{"compound": "MnGa2I8", "space_group": "C2/m", "method": "r²SCAN+U+rVV10", "computed band gap [eV]": 2.11}
{"compound": "L12 ZrPt₃", "method": "DFT (PBE)", "formation energy [eV/atom]": -1.03, "experiment": "ZrPt3 (P63/mmc): formation enthalpy = -552 kJ/mol (298 K)"}
{"compound": "LiPO3", "space_group": "Pbcm", "method": "r²SCAN+D4", "volume [Å³/atom]": 11.0, "experiment": "LiPO3 (P21/c): volume = 11.91 Å³/atom (diffraction)"}
{"compound": "Pt₃VO₈", "space_group": "No. 10", "system": "double counting: following, kelvin: 600", "method": "PBEsol+DMFT at 600 K, paramagnetic", "paramagnet's largest lasting local moment along one axis by DMFT [μB]": 1.0, "largest instantaneous local moment along one axis by DMFT [μB]": 1.60}
{"compound": "TaNbB₂", "space_group": "No. 38", "method": "DFT (PBE)", "density [g/cm³]": 10.75, "energy above competing phases [meV/atom]": -3, "cohesive energy [eV/atom]": 7.72, "states at Fermi level [per eV per atom]": 0.24}
{"compound": "NaNiGaF₆", "space_group": "No. 146", "method": "r²SCAN+U", "computed band gap [eV]": 5.15}
{"compound": "LiOH·H₂O", "space_group": "No. 12", "method": "optB86b-vdW", "net magnetic moment [μB/atom]": 0.00}
{"compound": "Ag3Ti3I14", "space_group": "P1", "method": "r²SCAN+rVV10", "density [g/cm³]": 5.00, "energy above competing phases [meV/atom]": 49, "cohesive energy [eV/atom]": 2.87}